{"compound": "Au3Li", "space_group": "No. 221", "method": "DFT-PBEsol", "unit-cell parameter a [Å]": 3.985, "experimental value": "a = 3.973 Å (diffraction)"}
{"compound": "amorphous In-Ga-Zn oxide (In:Ga:Zn = 1:3:6)", "system": "O atom (bonded to 2 In and 1 Zn; 3.96 Å from the defect) at an O vacancy holding two H (charge +2; as one H on metal and a hydroxyl; the missing O was bonded to 1 In, 1 Ga and 1 Zn; nearest metals Ga at 2.1 Å, Zn at 2.5 Å, In at 2.7 Å, Zn at 3.3 Å and Ga at 3.5 Å)", "method": "LAK on r²SCAN geometries", "remark": "such values missed their lab check; a learned potential made the glass", "oxygen-17 quadrupolar coupling C_Q [MHz]": 4.54}
{"compound": "I2 stacking fault on (0001) in a random wurtzite Al0.667Sc0.333N alloy", "system": "without segregation", "method": "DFT-r2SCAN", "remark": "a relaxation didn't converge", "expansion perpendicular to the fault plane [Å]": 0.222}
{"compound": "the gas-phase dissociation Y(MeCp)2 → Y(MeCp) + MeCp", "method": "ωB97M-V//ωB97X-D3(BJ)", "remark": "not checked against measurements; a ground state's spin is unsure", "BDE at 0 K [eV]": 4.03}
{"compound": "diamond-cubic Ge", "space_group": "Fd-3m", "system": "interstitial F, charge -1", "method": "DFT-r2SCAN", "diagonal element of the isotropic on-site force-constant matrix of F [eV/Å²]": 2.7}
{"compound": "monoclinic HfO2", "space_group": "No. 14", "system": "(Al(Hf)–N(O)) defect complex, charge +1, spin 1/2, on the O site with 3 Hf at a mean 2.08 Å, about C1 symmetry, nucleus: O with 3 Hf at 2.06 to 2.11 Å, 2.62 Å from the atom with the most spin", "method": "PBEsol on HSE06 geometries", "remark": "this charge is never the stable one", "¹⁷O Fermi contact term [MHz]": -5.93, "¹⁷O dipolar hyperfine coupling T (A∥ = a_iso + 2T) [MHz]": -3.30, "oxygen-17 quadrupole coupling constant (QCC) [MHz]": 0.88, "net spin within the atom's Voronoi cell [electrons]": 0.021}
{"compound": "gaseous Zn(vinyl)2", "system": "name: divinylzinc", "method": "ωB97M-V//ωB97X-D3(BJ)", "remark": "not checked against measurements", "vertical ionization energy [eV]": 9.58, "adiabatic ionization energy (AIE) [eV]": 9.00}
{"compound": "third transition state in the aqueous cleavage of the Al-O bond of Al(OH)2(H2O)-OSi(OH)3 (a cluster model of a silicate of Al) by HF with H3O⁺", "system": "3 further explicit waters, etchant at 1 mol/L, its parts already together, a path on which the metal first binds the new group; at this point: Al-O breaks", "method": "ωB97M-V/SMD//B3LYP-D4", "Wiberg bond order between the central Al and the leaving O": 0.12, "IAO atomic charge at the Al centre [e]": 1.63, "IAO charge q(O) of the leaving atom [e]": -0.88}
{"compound": "SiCl3CH3(ads) → SiCl2CH3(ads) + Cl(ads) on CoSi(100) with mixed Co/Si termination", "method": "RPBE//rev-vdW-DF2", "remark": "an adsorbed state has a lower form, perhaps behind a barrier; DFT didn't follow the whole path; the reactant is unbound in this method, so this means little", "barrier height from the adsorbed reactant to the transition state [eV]": 0.59}
{"compound": "Mo(110) surface with a 1/2 ML (2×1) oxygen overlayer in threefold sites", "system": "C atom (bonded to 3 H and Si; one of 2 alike) of intact adsorbed SiMe2(NMe2)2, coverage 0.89 per nm²", "method": "r²SCAN ΔSCF on r²SCAN+rVV10 geometries", "remark": "not checked against measurements; the hole is probably overscreened in this small cell", "C 1s CLS (reference: C bonded to 3 H and Si in gaseous BDMADMS, adsorbate-free surface WF added) [eV]": -0.51, "final-state (screening) part of the C 1s shift (relative to C bonded to 3 H and Si in gaseous SiMe2(NMe2)2, after adding the adsorbate-free surface's work function) [eV]": -1.55}
{"compound": "alpha-quartz SiO2", "system": "(As(Si)–F(O)) defect complex, charge +1, spin 1/2, about C1 symmetry, nucleus: Si with 4 O at 1.59 to 1.67 Å, 3.02 Å from the atom with the most spin", "method": "r²SCAN on HSE06 geometries", "remark": "this charge is never the stable one", "net spin within the atom's Voronoi cell [electrons]": 0.000}
{"compound": "a shorted capacitor of monoclinic (P21/c) Hf0.5Zr0.5O2 (001) between Mo(110) electrodes", "system": "8 cation planes thick, ordered alloy, clamped to the polar phase's lattice, twofold axis a along the polar phase's long axis, bcc Mo strained to fit the film, abrupt single-domain model, at the narrower of its two interfaces", "method": "r²SCAN+rVV10", "remark": "not checked against measurements", "interfacial O–Mo contact density (O in the film, Mo in the electrode) [per nm²]": 13.9, "d_min(O_film–Mo_electrode) [Å]": 2.08, "mean contact distance d(O_film–Mo_electrode) [Å]": 2.20, "interfacial Hf–Mo contact density (Hf in the film, Mo in the electrode) [per nm²]": 15.1, "d_min(Hf_film–Mo_electrode) [Å]": 2.83, "mean contact distance d(Hf_film–Mo_electrode) [Å]": 3.36}
{"compound": "via-interface model of hcp Ru(0001) below and above 3 atomic planes of N-terminated rock-salt TiN(111)", "system": "listed from the bottom up, matched at 9:7:9 surface cells, strained by up to 1.6%, each crystal's close-packed rows turned from the last one's by 19° then 19°", "method": "PBEsol + Landauer transport", "remark": "the same calculation in r2SCAN missed its lab check on sharp joins of pure metals; an idealized interface", "specific resistance [fΩ m²]": 2.60, "mean reflection coefficient for electrons [%]": 81.6, "specific Landauer conductance (per unit area) [×10¹⁵ S/m²]": 0.3134}
{"compound": "gaseous Zn(iPr)", "system": "name: isopropylzinc", "method": "B2GP-PLYP-D3(BJ)//ωB97X-D3(BJ)", "remark": "not checked against measurements", "vertical ionization energy [eV]": 6.82, "adiabatic ionization energy (AIE) [eV]": 6.70, "EA (vertical) [eV]": 0.66, "EA_ad [eV]": 0.75, "vertical detachment energy (VDE) of the anion [eV]": 0.79}
{"compound": "gaseous NiS", "system": "name: nickel monosulfide", "method": "r²SCAN-D4//ωB97X-D3(BJ)", "remark": "not checked against measurements; a ground state's spin is unsure; an electronic state is unsure", "EA_ad [eV]": 1.60}
{"compound": "gas-phase reaction Ir(EtCp)(CO)2 + NH3 → Ir(NH2)(CO)2 + EtCpH", "method": "PBE0-D3(BJ)", "remark": "not checked against measurements", "enthalpy of reaction at 298 K [kJ/mol]": 155.7, "ΔrS(298 K, 1 bar) [J/(mol K)]": 30}
{"compound": "Al adatom on a C15 Al2Ca(311) slab terminated by Ca atoms", "system": "ideal cut, lowest-energy termination", "method": "PBEsol + transition-state theory with r²SCAN vibrations", "remark": "the same calculation in r2SCAN missed its lab check on pure metals' adatoms; a lower path may exist; this ideal face wouldn't be stable in equilibrium", "log10 of the defect diffusion coefficient in cm²/s at 300 °C perpendicular to [0-11]": -13.7}
{"compound": "one Fe atom on a free-standing trigonal-prismatic (1H) MoS2 monolayer with two adjacent S top-bottom pairs missing", "system": "where it lands", "method": "r²SCAN+rVV10", "remark": "this method missed its lab check", "atom-to-midplane distance of the sheet [Å]": 1.69}
{"compound": "interstitial N at the metastable form of the coincidence interface of C54 TiSi2(001) with N-terminated TiN(111)", "system": "one solute atom per 1.38 nm², matched at 7:19 surface cells, rotated by 4.2°, TiN strained by -3.1% and -3.6%, with a the shortest axis and c the longest", "method": "DFT-PBEsol", "remark": "the same calculation in r2SCAN missed its lab check; an idealized interface, with no sites tried inside the TiN; the clean interface may be only metastable; the fracture surfaces are metastable; the conductor would break within itself first", "Rice-Wang strengthening energy per solute atom (positive = strengthening, negative = embrittling), solute remaining on the TiSi2 surface [eV]": -2.76}
{"compound": "2H-WSe2", "space_group": "P63/mmc", "system": "Sn on W's site", "method": "r²SCAN+rVV10 with HSE06 band edges", "trap level E_t − E_v (0/+1) [eV]": 0.12, "trap depth E_c − E_t (0/+1) [eV]": 1.38, "trap level E_t − E_v (-1/0) [eV]": 0.57, "trap depth E_c − E_t (-1/0) [eV]": 0.93, "trap level E_t − E_v (-2/-1) [eV]": 1.07, "trap depth E_c − E_t (-2/-1) [eV]": 0.44}
{"compound": "gaseous CFBr2I⁺", "system": "doublet, cation of: dibromofluoroiodomethane", "method": "ωB97X-D3(BJ)", "net Hirshfeld spin population at the F site": 0.00, "minimum Br atomic spin population (Hirshfeld)": 0.00, "highest bromine atomic spin population (Hirshfeld)": 0.34, "net Hirshfeld spin population at the I site": 0.65}
{"compound": "AlN(10-10) with coadsorbed NH2 and H, one on each first-layer Al and N atom, respectively", "system": "surface N atom (bonded to 3 Al, and to Al of the adsorbate; 1.7 Å below the adsorbate-free surface's top heavy atom) beside the adsorbed product of the step N-H* + AlMe3 → N-AlMe2* + CH4, coverage 1.08 per nm²", "method": "HSE06 ΔSCF on r²SCAN+rVV10 geometries", "remark": "its lab check passed, but had no case like this; the product may have lower forms", "N 1s BE (vs. E_vac of the adsorbate-free surface, one-point calibration to experiment) [eV]": 400.98, "N 1s binding energy shift relative to the substrate peak [eV]": 0.04}
{"compound": "otherwise H-passivated Si(110) surface", "system": "reaction AsH3(g) → AsH2* + H* (dissociative adsorption; AsH2 goes to the Si atom and H to the Ge atom) at two bonded surface atoms (bare Si and bare Ge), 1.25 nm² cell", "method": "r²SCAN+rVV10", "remark": "this method missed its lab check on barriers", "energy barrier measured from the adsorbed state [eV]": 0.55, "E_TS relative to separated reactants [eV]": -0.26, "barrier for the reverse reaction [eV]": 1.88}
{"compound": "(111)-oriented CoSi2 with a bare surface ending in the atomic planes Si, Co, Si", "system": "C atom (bonded to 2 H, and to Si and Co of the surface) of intact adsorbed CH2, coverage 0.91 per nm²", "method": "PBEsol ΔSCF on r²SCAN+rVV10 geometries", "remark": "not checked against measurements", "ΔE_B(C 1s) relative to C bound to 4 H in CH4(g), with the adsorbate-free work function φ added to the Fermi-referenced E_B [eV]": -2.98}